Mg1 S6 Sc5 in P-3m1 was studied in DFT (r2SCAN), where its V/N equals 18 Å³ per atom. In experiments on PbO (Pbcm), the volume is 19.22 Å³/atom (diffraction). Within DFT (r2SCAN), beta-PbO in Pbcm is found to have a V/N of 20 Å³ per atom. Experiment gives O2 Te1 (P41212) a volume of 14.70 Å³/atom (diffraction). Within r2SCAN+D4, O2 Te1 in Pca21 is found to have a V/N of 15 Å³ per atom. As2 Ge2 Se5 in P-3m1 was studied in r2SCAN+D4, where its V/N equals 23 Å³ per atom.